According to DFT (LDA), Ga4Al3Sb4As3 (space group Imm2) has a volume of 26 Å³ per atom.

According to PBEsol+SOC, Ti2Ir2Co2ZnAl (space group P-4m2) has a total magnetic moment per atom of 0.1 μB/atom.

At the rVV10 level, TaSn2Se6 (space group C2/m) shows a ΔEf of -0.4 eV atom⁻¹.

At the DFT-r2SCAN level, HfIr6Ge6 (space group P6/mmm) shows a density of states N(E) averaged over approximately EF ± 0.4 eV of 0.248 states/eV per atom.

At the DFT-PBEsol level, AuGaTe2 (space group I4/mcm) shows a volume of 23 Å³ per atom.

According to rVV10, α-O (starting from the C2/m structure) has an a-axis lattice constant of 4.103 angstrom, a b-axis lattice constant of 5.318 angstrom, a c-axis lattice parameter of 3.357 angstrom, a density of 1.573 g/cm³, a mean nearest-neighbour (NN) spacing of 1.227 angstrom and an interaxial angle β in the conventional cell of 112.8 deg. In experiments on it, the density is 1.53 g/cm³ (α, crystallographic).

According to DFT-r2SCAN, Hf2Ti2Mn3Ir (space group Pmmm) (+1.6% biaxial strain parallel to (100)) (remark: doubtful) has a total magnetic moment per atom of 0.2 μB/atom.

At the r2SCAN+rVV10 level, WSn2S4Se2 (space group C2/m) shows a ΔEf of -0.5 eV atom⁻¹.

According to DFT-r2SCAN, Cr2Ir (space group Cmcm) (-3% biaxial strain in the (001) plane) has a volume of 12 Å³ per atom.

At the DFT-r2SCAN level, Hf2TiSiO8 (space group P2/m) (3 GPa) (remark: doubtful) shows a conduction-band effective mass of 1.38 mₑ.

According to DFT-r2SCAN, Ca2WInO6 (space group Fm-3m) has a volume of 13 Å³ per atom.

According to DFT-r2SCAN, Pb5S2SeTe2 (space group I4mm) (2 GPa) has a volume of 30 Å³ per atom.

At the BEEF-vdW level, Ag3LaZr2 (space group P4/mmm) shows a ΔEf of 0.0 eV atom⁻¹.

According to rev-vdW-DF2, HfTiSnS6 (space group R-3) (R-3 ordering, 0% unlike pairs) has a calculated band gap of 0.2 eV.

At the PET-OMAD-S (machine-learned potential) level, W2Ta3C5 (space group R-3m) shows a ΔEf of -0.3 eV atom⁻¹.

According to DFT-HSE06, rock salt BeO has a volume of 6 Å³ per atom. In the lab, BeO (P63mc) shows a volume of 6.90 Å³/atom (diffraction).

According to PBEsol0, Hg2Zn2SeTe3 (space group P-4m2) has an absorption edge at α = 10 μm⁻¹ of 2.426 eV, a spectral reflectance at 589 nm of 27.89 %, a refractive index at 589 nm of 3.200, an extinction coefficient κ (λ = 589 nm) of 0.331, a refractive index at 193 nm of 2.358 and an extinction coefficient κ (λ = 193 nm) of 2.052.

At the DFT-r2SCAN level, ScAl6GaN8 (space group P3m1) (+1.2% uniaxial strain parallel to [0001]) shows an optical transition energy (median) of 8.659 eV, a strain energy of 1.474 meV/atom and an axial stress under uniaxial loading (tensile positive) of 3.814 GPa.

At the DFT-PBEsol level, MnBBiO (space group Pmc2_1) shows a density of states N(E) averaged over approximately EF ± 0.4 eV of 0.434 states/eV per atom and a maximum site-projected spin moment of 3.407 μB.

At the r2SCAN+D3(BJ) level, C6H4ClNO (space group P21) (+1% biaxial strain in the (100) plane) shows a calculated band gap of 0.9 eV.

At the DFT (LDA) level, WAlO4 (space group Cmmm) (+1.5% strain along the [010] axis, no transverse cell relaxation) shows a calculated band gap of 0.0 eV.

According to AM05, WCo3Si5 (space group I-4m2) has a volume of 13 Å³ per atom.

According to RS-DDH, ZnCdTe2 (space group P-4m2) (+1.5% uniaxial strain parallel to [110]) has a calculated minimum direct band gap of 1.529 eV.

According to vdW-DF2, ScZrBi (space group I4/mmm) has a density of states N(E) averaged over approximately EF ± 0.2 eV of 1.324 states/eV per atom.

According to rVV10, NbPt3S3Se5 (space group P3m1) (+2.25% uniaxial strain parallel to [0001]) has a density of states N(E) averaged over approximately EF ± 0.4 eV of 0.345 states/eV per atom, a strain energy of 0.893 meV/atom and an axial stress under uniaxial loading (tensile positive) of 0.602 GPa.

According to DFT-r2SCAN, Co2Pt4AuCu (space group P4mm) (+3% biaxial strain in the (110) plane, other dimensions held) has a density of states N(E) averaged over approximately EF ± 0.2 eV of 0.752 states/eV per atom, a spin polarisation in the vicinity of the Fermi level of -50.51 %, a maximum site-projected spin moment of 2.295 μB, a strain energy of 30.85 meV/atom and a mean in-plane stress σ∥ (positive = tensile) of 10.52 GPa.

According to r2SCAN-L, NiAs-type MgS (space group P6_3/mmc) has a calculated band gap of 3.9 eV.

At the MACE-MPA-0 (machine-learned potential) level, Ca2Y3ScO8 (space group Cm) shows a lowest zone-center optical phonon frequency (negative if imaginary) of 30.56 cm⁻¹.

At the SevenNet-0 (machine-learned potential) level, RuCoPt2Al6 (space group P3m1) shows an elastic modulus C44 of 31.43 GPa, a VRH Poisson's ratio of 0.379, a polycrystalline P-wave velocity of 4.981 km/s, a speed of sound (shear waves, polycrystal) of 2.196 km/s and a Debye temperature (elastic) of 296.1 K.

At the revM11 level, Cu2HgSiSeS2Te (space group Cm) (+3% uniaxial strain along [001], other dimensions held) shows a calculated band gap of 5.6 eV.

At the DFT-r2SCAN level, BiMoN3 (space group Ama2) (+1% uniaxial strain along [100]) shows a harmonic mean of the directional hole effective masses of 0.462 mₑ, a strain energy of 0.920 meV/atom and an axial stress under uniaxial loading (tensile positive) of 1.938 GPa.

At the DFT-r2SCAN level, fcc Cu shows a volume of 11 Å³ per atom. As measured, it has a volume of 11.49 Å³/atom (180 K, diffraction).